We ran HSE06+D3 on rhombohedral WS2 (temperature: 300) and found that its lattice thermal conductivity along c at 300 K by the Boltzmann equation in HSE06 is 7.31 W/(m K). Experiment gives WS2 (P63/mmc) a thermal conductivity of 2.9 W/(m K) (along c, 295 K, frequency-domain thermoreflectance).
We ran HSE06 on Cu3GeTa3O11 (space group R-3c) (temperature: 300) and found that its lattice thermal conductivity along c at 300 K by the Boltzmann equation in HSE06 is 2.85 W/(m K).
We ran HSE06 on rhombohedral Ba3Lu4O9 (space group R3) (temperature: 300) and found that its lattice thermal conductivity along c at 300 K by the Boltzmann equation in HSE06 is 1.55 W/(m K).
When tetragonal MgGa2GeN4 (space group I-42m) (temperature: 300) is calculated with HSE06, the lattice thermal conductivity along c at 300 K by the Boltzmann equation in HSE06 is 93.93 W/(m K).
We ran HSE06 on ZnS2 (space group Pa-3) (temperature: 300) and found that its lattice thermal conductivity along c at 300 K by the Boltzmann equation in HSE06 is 2.86 W/(m K).
We ran HSE06 on trigonal KGa3Al2SnP6 (space group P3m1) (temperature: 300) and found that its lattice thermal conductivity along c at 300 K by the Boltzmann equation in HSE06 is 2.24 W/(m K).
We ran HSE06 on cristobalite-type BPO4 (space group I-4) (temperature: 300) and found that its lattice thermal conductivity along c at 300 K by the Boltzmann equation in HSE06 is 43.59 W/(m K).
When K3Ba4AgZr4Nb4O24 (space group P-43m) (temperature: 300) is calculated with HSE06, the lattice thermal conductivity along c at 300 K by the Boltzmann equation in HSE06 is 4.05 W/(m K).